DFT results

## Al$_{3}$CoRu$_{2}$ in P4/mmm
MS0 results
average volume per atom: 12.6 Å³ per atom

## InY4Zn2Al in R-3m
SG4 results
average volume per atom: 23.2 Å³ per atom

## ordered Co$_{2}$Si$_{0.5}$Ge$_{0.5}$ in Imma, on the lattice of Pd4SiGe
MACE-MPA-0 (machine-learned potential) results
remark: without LO-TO splitting
ω$_{max}$(Γ): 292 cm^-1

## Li$_{2}$ThSr$_{2}$S$_{5}$ in C2/m
DFT (PBEsol) results
bulk modulus K: 51 GPa

## MgCd3S2Te2 in Pm
DFT (PBEsol) results
polycrystalline transverse sound velocity: 1.708 km s⁻¹
Debye temperature from elastic wave velocities: 187.1 K

## Hf$_{2}$CaSrN$_{4}$ in P4mm, +1.6% biaxial strain in the (001) plane, other dimensions held
r2SCAN+D3(BJ) results
frequency of the lowest Γ-point optical mode (negative values denote imaginary frequencies): -77.54 cm^-1
average electronic part of the relative permittivity: 6.007
long-wavelength refractive index n$_{∞}$ averaged over polarisation directions: 2.451
birefringence (n$_{e}$ − n$_{o}$): 0.031

## rhombohedral Bi2Te3 in R-3m, at 6 GPa
M06-2X results
calculated minimum direct band gap: 2.775 eV
observed: Bi2Te3 (R-3m) at ambient pressure: smallest direct gap = 0.18 eV

## CuRuHfSi$_{2}$ in I-4m2, +2.25% biaxial strain in the (001) plane
optB86b-vdW results
DOS near E$_{F}$ (about ±0.2 eV): 0.656 states/eV per atom

## LuZr3 in Pmm2
DFT (PBEsol) results
remark: doubtful: the average over energy may be far from the value at the Fermi level itself, and can even change the other way
DOS near E$_{F}$ (about ±0.2 eV): 0.918 states/eV per atom
average electron speed at the Fermi level: 2.649 10⁵ m/s

## 2H-MoTe$_{2}$ in P6$_{3}$/mmc, -1% uniaxial strain along [11-20]
rev-vdW-DF2 results
total energy per atom referenced to zero strain: 0.971 meV/atom
σ$_{uniaxial}$ (tensile > 0): -1.184 GPa

## Hg3STeSe in Cc
DFT (r2SCAN) results
average volume per atom: 30.1 Å³ per atom

## Cu3Si in Pm-3m, on the lattice of Cu3Ge
r2SCAN+D3(BJ) results
calculated E$_{g}$: 0.00 eV

## β-HgS, +1% uniaxial strain along [001]
hybrid DFT (HSE06) results
calculated minimum direct band gap: 0.394 eV
total energy per atom referenced to zero strain: 0.690 meV/atom
σ$_{uniaxial}$ (tensile > 0): 0.420 GPa
observed: HgS (F-43m): optical gap = 0.54 eV (film, absorption edge from transmission and reflection)

## Co$_{2}$YSiAs in I4mm
hybrid DFT (HSE06) results
DOS near E$_{F}$ (about ±0.2 eV): 0.303 states/eV per atom
spin polarization P close to the Fermi level: -5.05 %
maximum local spin moment: 1.044 μB

## NiSi$_{2}$ in Pnnm
DFT (PBEsol) results
formation energy: -0.31 eV per atom
observed: NiSi2 (Fm-3m): formation enthalpy = -20.85 kcal/mol, or -0.3014 eV/atom (298 K)

## Ni$_{2}$YB$_{2}$C in I4/mmm, -2.4% biaxial strain in the (100) plane
hybrid DFT (HSE06) results
calculated E$_{g}$: 0.00 eV
observed: unstrained Ni2YB2C (I4/mmm): band gap = 0 eV (a metal, no gap)

## VTiSi in P4/nmm, +2% uniaxial strain along [100]
hybrid DFT (HSE06) results
DOS near E$_{F}$ (about ±0.2 eV): 0.392 states/eV per atom
total energy per atom referenced to zero strain: -1.747 meV/atom
σ$_{uniaxial}$ (tensile > 0): -1.225 GPa

## Zn$_{2}$HgCdSe$_{4}$ in Cm, +2% uniaxial strain along [100]
DFT (r2SCAN) results
average volume per atom: 26.0 Å³ per atom

## Sc2Ru3Ni in R-3m
M06-SX results
DOS near E$_{F}$ (about ±0.2 eV): 0.295 states/eV per atom

## Mg$_{3}$CaTe$_{4}$ in Pm-3m
PET-OMAD-S (machine-learned potential) results
bulk modulus K: 43 GPa

## ZnRb$_{4}$As$_{2}$ in R-3m
DFT (r2SCAN) results
ρ: 3.226 g/cm3
mean nearest-neighbour (NN) spacing: 3.003 Å
unit-cell parameter a: 5.998 Å
unit-cell parameter c: 27.61 Å
d$_{avg}$ (Rb site to first-shell neighbours): 3.860 Å

## Rh$_{2}$GeSb in Pmc2$_{1}$
HISS+SOC results
DOS near E$_{F}$ (about ±0.2 eV): 0.109 states/eV per atom

## WVO$_{2}$ in R-3m
SevenNet-l3i5 (machine-learned potential) results
remark: without LO-TO splitting
ω$_{max}$(Γ): 1267 cm^-1

## Hg$_{2}$Cd$_{3}$MgTe$_{6}$ in P3m1, +2.4% uniaxial strain along [1-100]
DFT (PBEsol) results
remark: doubtful: differences from other cells or methods may come from unequal k-meshes, smearings or other settings; without LO-TO splitting
ω$_{max}$(Γ): 255 cm^-1